We ran TPSSh on InBN$_2$ (P$\bar{4}$m2) (under biaxial strain of -1.5% in the (110) plane) and found that its calculated minimum direct band gap is 1.515 eV. We ran DFT-r2SCAN on trigonal YMn2O6 (#162) and found that its volume per atom is 11.2 A^3/atom. When Lu$_2$ZnC (P6$_3$/mmc) is calculated with r2SCAN+SOC, the DOS near E$_F$ (about ±0.2 eV) is 0.888 states/eV per atom. We ran SevenNet-l3i5 (machine-learned potential) on InAl2 (C2/m) and found that its volume per atom is 20.3 A^3/atom. When ordered Sn$_{0.125}$Si$_{0.875}$ (P$\bar{4}$m2) (under biaxial strain of +1% in the (001) plane) is calculated with DFT-PBEsol, the volume per atom is 21.8 A^3/atom. When CaMg$_2$Se$_3$ (P$\bar{3}$m1) is calculated with MACE-MPA-0+D3(BJ) (machine-learned potential) (remark: without LO-TO splitting), the highest Γ-point phonon frequency is 320 cm-1. We ran HSE06+D3(BJ) on VWSe3Te (P3m1) and found that its highest spin moment of any atom is 1.144 μ_B. When ordered LaCo$_4$Al$_{0.5}$Ga$_{0.5}$ (Immm) is calculated with DFT-PBEsol, the DOS near E$_F$ (about ±0.4 eV) is 1.291 states/eV per atom, the electron spin polarization in an energy window around E$_F$ is -57.22 %, the shear modulus (VRH average) is 55.45 GPa, the polycrystalline Young's modulus (Hill) is 146.2 GPa, the highest zone-center phonon frequency of the computed cell is 340.2 cm-1 and the highest spin moment of any atom is 1.128 μ_B. When FeNi$_2$Te$_4$ (C2/m) (under biaxial strain of +1% in the (001) plane) is calculated with DFT-PBEsol, the calculated band gap is 0.00 eV. We ran DFT-HSE06 on Co$_2$AlSi (Fm$\bar{3}$m) (+1.6% biaxial strain in (110), no Poisson relaxation) and found that its DOS near E$_F$ (about ±0.2 eV) is 0.205 states/eV per atom, its electron spin polarization in an energy window around E$_F$ is 19.49 %, its highest spin moment of any atom is 0.959 μ_B, its strain energy is 7.858 meV atom⁻¹ and its average in-plane normal stress (+ tensile, − compressive) is 6.949 GPa. When cubic CdS (F$\bar{4}$3m) is calculated with DFT-r2SCAN, the volume per atom is 25.4 A^3/atom. In experiments on it, the volume is 24.81 Å³/atom (diffraction). When Mg$_5$HgO$_6$ (C2/m) is calculated with DFT-HSE06, the average bond length from Mg to its 6 closest atoms is 2.145 angstrom. We ran MACE-MPA-0 (machine-learned potential) on Ba2AgAu (P3m1) (remark: without LO-TO splitting) and found that its highest Γ-point phonon frequency is 90 cm-1. When ordered Ga$_2$Sb$_{0.5}$As$_{0.5}$Bi (I$\bar{4}$) is calculated with N12, the volume per atom is 28.7 A^3/atom. We ran vdW-DF3-opt2 on D022 TaAl$_3$ (under biaxial strain of -1.5% in the (100) plane) and found that its DOS near E$_F$ (about ±0.2 eV) is 0.163 states/eV per atom, its mean Fermi velocity ⟨v$_F$⟩ is 3.281 10⁵ m/s, its strain energy is 6.351 meV atom⁻¹ and its average in-plane normal stress (+ tensile, − compressive) is -4.414 GPa. When GePb$_3$C$_3$Sn (Amm2) is calculated with HISS, the Debye temperature from elastic constants is 299.9 K. When Ti5Ga (Cmmm) is calculated with HISS, the calculated band gap is 0.00 eV. We ran DFT-PBEsol on WNbCSi (Pmm2) and found that its DOS near E$_F$ (about ±0.2 eV) is 0.457 states/eV per atom, its mean Fermi velocity ⟨v$_F$⟩ is 3.952 10⁵ m/s, its shear modulus (VRH average) is 91.94 GPa, its polycrystalline Young's modulus (Hill) is 244.5 GPa, its intraband plasma frequency ω$_p$ (isotropic average) is 4.374 eV and its ρ × λ (directional average) is 13.42 10⁻¹⁶ Ω m². When ordered Cd$_{0.5}$Hg$_{0.25}$Zn$_{0.25}$S$_{0.75}$Se$_{0.25}$ (Pm) is calculated with MACE-MPA-0 (machine-learned potential), the bulk modulus is 49 GPa. We ran DFT (LDA) on Cd$_2$YPO$_6$ (R$\bar{3}$) and found that its enthalpy of formation is -2.36 eV/atom. When rhombohedral KZn4P3 (#166) is calculated with HSE12s, the calculated minimum direct band gap is 1.414 eV. When YRu$_2$SiP (I4mm) is calculated with DFT-PBEsol, the DOS near E$_F$ (about ±0.2 eV) is 0.335 states/eV per atom, the shear modulus (VRH average) is 105.4 GPa, the polycrystalline Young's modulus (Hill) is 264.2 GPa, the elastic modulus C$_{11}$ is 326.5 GPa, the elastic modulus C$_{12}$ is 133.2 GPa and the elastic modulus C$_{13}$ is 103.7 GPa. We ran DFT-PBEsol on Ag2H6P2IBr (Pm) and found that its enthalpy of formation is -0.19 eV/atom. When ordered GaP$_{0.2}$As$_{0.8}$ (I$\bar{4}$) is calculated with GFN1-xTB (tight binding) (remark: without LO-TO splitting), the highest Γ-point phonon frequency is 302 cm-1.